How well do first-principles methods describe SiI4 (Pa-3)?

Formation energy. Calculations give -0.396 eV/atom with r²SCAN-L, -0.309 eV/atom with vdW-DF3-opt2, -0.432 eV/atom with r2SCAN meta-GGA, -0.374 eV/atom with LAK, -0.381 eV/atom with DFT (PBE), -0.33 eV/atom with DFT (PBEsol), -0.4 eV/atom with r²SCAN+rVV10, -0.42 eV/atom with r²SCAN, corrected for spin-orbit coupling, -0.371 eV/atom with MACE-MPA-0 (a learned potential that was trained on PBE), at its own relaxed structure and not DFT's, -0.38 eV/atom with PET-OMat (a learned potential that was trained on PBE), at its own relaxed structure and not DFT's, -0.462 eV/atom with PBE0, -0.302 eV/atom with DFT-LDA, -0.315 eV/atom with vdW-DF-cx and -0.461 eV/atom with HSE06 hybrid DFT. Experiment gives -189.5 kJ/mol, or -0.3928 eV/atom (formation enthalpy, 298 K) and -192 kJ/mol, or -0.398 eV/atom (formation enthalpy).

Cohesive energy. Calculations give 2.53 eV/atom with r²SCAN+rVV10, 2.43 eV/atom with diffusion Monte Carlo on cohesion (with LDA's fixed nodes), 2.47 eV/atom with diffusion Monte Carlo, on the r²SCAN+rVV10 structure and 2.37 eV/atom with r2SCAN meta-GGA. Measurements give 2.18 eV per atom (heats of formation).

Volume. Calculations give 48.95 Å³/atom with MS2, 42.33 Å³/atom with DFT (PBEsol), 54.65 Å³/atom with PBE0, 44.03 Å³/atom with HSEsol, 41.09 Å³/atom with rVV10, 37.55 Å³/atom with DFT-LDA, 45.1 Å³/atom with SCAN, 39.38 Å³/atom with HSE06+D3, 44.54 Å³/atom with LAK, 40.68 Å³/atom with vdW-DF-cx, 44.82 Å³/atom with PET-MAD (a learned potential that was trained on r²SCAN), at its own relaxed structure and not DFT's, 56.46 Å³/atom with DFT (PBE), 46.58 Å³/atom with r2SCAN meta-GGA and 54.51 Å³/atom with HSE06 hybrid DFT. In the lab it is 42.98 Å³/atom (diffraction).